Q: What does optB86b-vdW give for sodium silver bromide (Na₃AgBr₄) [No. 221]?
A: The volume is 25.4 Å³ per atom.

Task: estimate the r2SCAN meta-GGA result for sodium platinum hydride (Na₂PtH₂) [No. 71].
Answer: formation energy -0.37 eV per atom

Q: What does r2SCAN+rVV10 give for mercury gallium aluminum selenide (HgGaAlSe₄) [No. 82]?
A: The density is 5.76 g/cm³ and the cohesive energy is 3.31 eV/atom.

Q: What does rev-vdW-DF2 give for PbMg(CO3)2 [R-3]?
A: The volume is 11.8 Å³ per atom.

Q: What does r2SCAN+rVV10 give for sodium gold scandium oxide (NaAuSc₂O₄) [No. 164]?
A: The formation energy is -2.81 eV per atom.

Q: What does r2SCAN meta-GGA give for the Sc-Pt-Au compound Sc₂PtAu [No. 123]?
A: The lightness L* is 71, the redness a* is 11, the least plasma energy over polarisations is 6.35 eV, the plasmonic quality −ε1/ε2 at 633 nm is 0.92, the reflectance at 633 nm is 59 % and the contrast of the reflectance between polarisations at 633 nm is 1 points.

Task: estimate the r2SCAN meta-GGA result for molybdenum trioxide [No. 9] (remark: without LO-TO splitting).
Answer: highest zone-center phonon frequency 1024 cm⁻¹
Measurements on MoO3 (orthorhombic alpha, Pnma) find a highest zone-centre phonon of 994 cm⁻¹ (powder, micro-Raman).

Q: What does perturbation theory (r2SCAN) give for lithium magnesium selenide (Li₂Mg₂Se₃) [No. 166] (temperature: 300, bands: hse06, carriers: holes, doping: 19)?
A: The electronic permittivity, as AMSET was given it is 5.1.

Task: estimate the time-dependent r2SCAN result for Cl2 Li4 S1 [No. 166].
Answer: main peak of electron energy loss by TDDFT 18.3 eV

Q: What does r2SCAN meta-GGA give for LiCaSb [Pnma]?
A: The static dielectric constant is 16.7.

Task: estimate the r2SCAN meta-GGA result for NaScMo2O8 [P-3m1].
Answer: net magnetic moment 0.00 μB per atom

Task: estimate the r2SCAN meta-GGA result for Po2 Rh1 [No. 205].
Answer: net magnetic moment 0.00 μB per atom

Task: estimate the r2SCAN meta-GGA result for zirconium tantalum niobium boride (ZrTa₂NbB₄) [No. 25].
Answer: formation energy -0.83 eV per atom

Task: estimate the r2SCAN+rVV10 result for C6 I1 Li2 [No. 160].
Answer: volume 12.7 Å³ per atom

Q: What does r2SCAN meta-GGA give for yttrium magnesium rhodium germanide (Y₄MgRh₆Ge₆) [No. 229]?
A: The density is 7.76 g/cm³, the energy above competing phases is -9 meV/atom, the cohesive energy is 5.32 eV/atom and the states at Fermi level is 0.34 per eV per atom.

Task: estimate the HSE06 hybrid DFT result for MgTi2Rh2Sn2 [I-42d].
Answer: calculated least direct gap 1.22 eV

Q: What does r2SCAN meta-GGA give for RhAs3 [Im-3]?
A: The density is 7.09 g/cm³, the energy above competing phases is -68 meV/atom, the cohesive energy is 4.01 eV/atom and the states at Fermi level is 0.01 per eV per atom.
As measured, it has a density of 7.21 g/cm³ (skutterudite, 298 K, X-ray density).

Q: What does DFT (PBEsol) give for niobium carbide (Nb₉C₈) [No. 162]?
A: The net magnetic moment is 0.00 μB per atom.

Task: estimate the DFT (PBEsol) result for Ca8 F12 O40 Si19 [No. 1].
Answer: electronic permittivity 2.41, lowest optical vibration at Γ 22 cm⁻¹ and highest vibration at Γ, with the longitudinal shift 1207 cm⁻¹

Q: What does r2SCAN+rVV10 give for O4 Se1 Te1 [No. 4]?
A: The static dielectric constant is 27.0.

Q: What does r2SCAN+rVV10 give for calcium indium telluride (CaIn₂Te₄) [No. 66]?
A: The mean electron effective mass is 0.31 electron masses.

Task: estimate the a calculation of effective masses (r2SCAN on HSE06's structure, without spin-orbit coupling) result for barium strontium oxide (BaSrO₂) [No. 227].
Answer: hole mass in the lightest direction 2.02 mₑ, hole mass in the heaviest direction 2.02 mₑ, holes' distance to the next band at their edge 0.00 eV, electrons' least distance to the next band, among the states near their edge 0.21 eV, holes' least distance to the next band, among the states near their edge 0.00 eV and distance from the electrons' edge to the other spin's 0.00 eV

Task: estimate the DFT (PBEsol) result for H1 In1 Se4 Si1 [No. 3].
Answer: volume 24.2 Å³ per atom

Task: estimate the r2SCAN meta-GGA result for B1 H4 Na2 [No. 11].
Answer: energy above competing phases 67 meV/atom and states at Fermi level 0.10 per eV per atom

Task: estimate the a learned potential, quasi-harmonic to first order, on a structure that the potential relaxed and DFT didn't result for the Dy-Hg-Sn compound Dy₂HgSn [No. 225].
Answer: thermal expansion along c at 300 K by a learned potential 15.0 10⁻⁶/K

Task: estimate the r2SCAN meta-GGA result for NaSr4B3N6 [Im-3m].
Answer: volume 15.3 Å³ per atom
Experiment gives it a volume of 15.48 Å³/atom (diffraction).

Q: What does HSE06 hybrid DFT give for MgGa2Ge2O8 [Cmce]?
A: The formation energy is -1.96 eV per atom.

Task: estimate the DFT (PBEsol) result for La2MgTl [Fm-3m].
Answer: density 7.05 g/cm³ and states at Fermi level 1.08 per eV per atom

Task: estimate the HSE06+D3 result for 3R-molybdenum disulfide [No. 160].
Answer: calculated band gap 1.24 eV

Task: estimate the a learned potential, on a structure that the potential relaxed and DFT didn't result for scandium titanium beryllium silicide (ScTi₃Be₂Si₄) [No. 8].
Answer: volume by a learned potential, on a structure that it relaxed and DFT didn't 13.83 Å³ per atom, formation energy by a learned potential, on a structure that it relaxed and DFT didn't -0.583 eV per atom and energy above rivals by a learned potential, on a structure that it relaxed and DFT didn't 40 meV per atom

Task: estimate the r2SCAN+rVV10 result for KBr3 [Pnnm].
Answer: density 3.20 g/cm³, energy above competing phases 35 meV/atom and cohesive energy 2.34 eV/atom

Q: What does r2SCAN's bands with HSE06's correction to the gap (without spin-orbit coupling) give for Al1 Ge1 Te3 [No. 148] (temperature: 300, doping: 19)?
A: The calculated band gap of the bands used, negative for an overlap is 1.70 eV.